Formula, Symmetry, Case, observed, Method, Remark, Highest phonon wavenumber at q = 0 (without LO–TO splitting) [1/cm]
Ti₄N₄At₃Br, No. 42, constrained to the Hf₄N₄At₃Br lattice, -, r2SCAN+D3(BJ), without LO-TO splitting, 683
ScBi₂SbS₆, No. 1, -, -, r2SCAN, without LO-TO splitting, 356
ordered Mg₀.₅Zn₀.₅Te, No. 115, biaxially strained by -1.5% in the (001) plane, -, PBEsol, without LO-TO splitting, 306
MgTiO₃, No. 12, -, "MgTiO3 (R-3): highest zone-centre phonon 714 cm⁻¹ (powder, 293 K, Raman spectroscopy)", rigid-ion Morse (force field), doubtful: it relaxed to a cell whose proportions differ from the given one's by over 8%; without LO-TO splitting, 815
Cu₂SnCl₆, No. 148, -, -, rVV10, without LO-TO splitting, 268
Ta₂GaC, No. 160, -, -, PET-OMAD-S (machine-learned potential), without LO-TO splitting, 663
AgCd₂AlS₄, No. 121, -, -, PBEsol, without LO-TO splitting, 422
TiRhNi₂, No. 139, -, -, r2SCAN, without LO-TO splitting, 261
ordered Hf₀.₅Ti₀.₅Zn, No. 225, -, -, r2SCAN, without LO-TO splitting, 225
Bi₂AsN, No. 123, constrained to the Y₂AsN lattice, -, PET-OMat-S (machine-learned potential), without LO-TO splitting, 184
ZnFe₇N₂, No. 139, -, -, PET-OMat-S (machine-learned potential), without LO-TO splitting, 666
ordered Ga₀.₇₅Al₀.₂₅P₀.₅Sb₀.₅, No. 35, -, -, B3LYP, without LO-TO splitting, 370